First-principles data

| crystal | space group | case | expt. | method | remark | result |
|---|---|---|---|---|---|---|
| MgSn2O3 | C2/m | -1% biaxial strain in the (001) plane | - | DSH | - | theoretical bandgap 2.60 eV |
| tetragonal FeRh4AuGa2 | #123 | - | - | PBEsol | - | theoretical bandgap 0.00 eV |
| trigonal Zr2PtS6 | #162 | biaxially strained by +2% in the (0001) plane | - | vdW-DF3-opt1 | - | mean atomic volume 21.9 Å3/atom |
| tetragonal Si5C3 | #115 | pressure: 3 GPa | - | non-SCC DFTB (tight binding) | - | mean atomic volume 13.5 Å3/atom |
| hexagonal VPdGa | #194 | - | - | PET-OMat-S (machine-learned potential) | not the ground state | bulk modulus 137 GPa |
| pentaerythritol (C5H12O4) | - | pressure: 8 GPa | - | rVV10 | - | theoretical lowest direct band-gap energy E_dir 5.433 eV |
| tetragonal LaScAl2O6 | #123 | under +2.25% shear between [100] and [001] | - | mBJ | - | direction-averaged hole mass mh (harmonic mean) 0.902 m0 |
| As2SSe2 | C2/m | at 0.5 GPa | - | r2SCAN+D3(BJ) | - | electron effective mass 0.16 m0 |
| tetragonal Cs2MnF4 | #139 | - | - | PBEsol | - | bulk modulus 37 GPa |
| cubic Cu4I3Cl | #215 | - | - | r2SCAN | - | unit-cell edge length a 5.864 Å; mass per unit volume 5.521 g cm⁻³; mean nearest-neighbour (NN) spacing 2.465 Å; distance from chlorine to the closest atom in its first coordination shell 2.389 Å; longest Cl bond length in the first coordination shell 2.389 Å |
| wurtzite InAs | #186 | uniaxial [0001] strain of +3% | InAs (wurtzite, P63mc): band gap = 0.48 eV (nanostructure, 10 K, polarized photocurrent spectroscopy) | r2SCAN | - | theoretical bandgap 0.00 eV |
| hexagonal HfZr3P4 | #187 | - | - | r2SCAN | - | enthalpy of formation -1.53 eV/atom |
| trigonal KTlZn2P2 | #164 | lattice fixed to that of RbTlZn2P2 | - | r2SCAN | - | bulk modulus 39 GPa |
| rhombohedral CdAl2O4 | #160 | - | - | r2SCAN | - | electron effective mass 0.37 m0 |
| cubic TaCu3 | #225 | - | - | mBEEF | - | mean atomic volume 12.8 Å3/atom |
| tetragonal TiPt4Al3 | #123 | - | - | PBEsol | - | theoretical bandgap 0.00 eV |
| tetragonal Ta4Nb3W | #123 | uniaxial [100] strain of +0.8% | - | r2SCAN | - | c-axis length 13.15 Å; mass per unit volume 13.86 g cm⁻³; mean nearest-neighbour (NN) spacing 2.834 Å; distance from tungsten to the closest atom in its first coordination shell 2.807 Å; longest W bond length in the first coordination shell 2.807 Å; mean transverse strain ε_trans -0.293 % |
| AgAl3P2Se2 | P-4m2 | - | - | PBEsol+D3(BJ) | doubtful: it includes the strain energy of another functional's geometry | enthalpy of formation -0.47 eV/atom |
| monoclinic InCoGaF6 | #5 | - | - | HISS | - | magnetization M 0.33 μB/atom |
| tetragonal Hf2Pt2Co2ZnGa | #115 | uniaxial [110] strain of +1.5% | - | r2SCAN | - | DOS near EF (about ±0.2 eV) 0.232 states/eV per atom; spin polarisation near the Fermi level 94.08 %; largest single-site spin moment (m_max) 1.474 Bohr magnetons |
| MgSnP2O8 | C2/m | +1% biaxial strain in the (010) plane | - | r2SCAN | - | electron effective mass 0.57 m0 |
| tetragonal UFe2Si2 | #139 | biaxially strained by +0.75% in the (001) plane | - | SevenNet-l3i5 (machine-learned potential) | - | mean atomic volume 14.6 Å3/atom |
| tetragonal Hf2IrRhFe2Ga2 | #115 | - | - | LDA | - | DOS near EF (about ±0.2 eV) 0.160 states/eV per atom |
| tetragonal Y2AuPd3 | #99 | - | - | TM | - | enthalpy of formation -0.72 eV/atom |